crystal  symmetry  case  method  calculated smallest direct gap [eV]  measured
Si7C  Pmm2  on the lattice of Ge7C  HSE06 hybrid DFT  0.520  -
orthorhombic CS2  Cmce  -  DD-r2SCANH  5.848  -
monoclinic GaAgSe2O8  C2/m  +3.6% uniaxial strain along [001]  DFT-LDA  1.548  -
cubic BiScCa2O6  Fm-3m  on the lattice of Sr2ScBiO6  r2SCAN meta-GGA  2.705  -
orthorhombic AuRbSe  Cmcm  -2% biaxial strain in the (001) plane  DFT-LDA  1.867  -
orthorhombic ZnSiP2  Pna21  +1.5% uniaxial strain along [100]  DFT (PBEsol)  1.520  unstrained ZnSiP2 (I-42d): smallest direct gap 3.03 eV (80 K, thermoreflection)
orthorhombic TaCuAgLiTe4  P222  -  DD-PBE0  2.122  -
trigonal MgGeF6  P-31c  on the lattice of MgTiF6  DFT (PBEsol)  5.508  -
beta-InSe  -  at 2 GPa  GW (G0W0 from r2SCAN)  1.455  InSe (P63/mmc): band gap 1.34 eV (as the energy of the lowest free exciton, at 17 K, by optical absorption, on a single crystal)
Hf2ZrTiSe8  P2  +1.6% biaxial strain in the (100) plane, other dimensions held  r2SCAN+D3(BJ)  0.576  -
trigonal NiRbO6I  P312  -  PBEsol+U  1.889  -
monoclinic Sc2GeS4  C2/m  -  SCAN0  2.620  -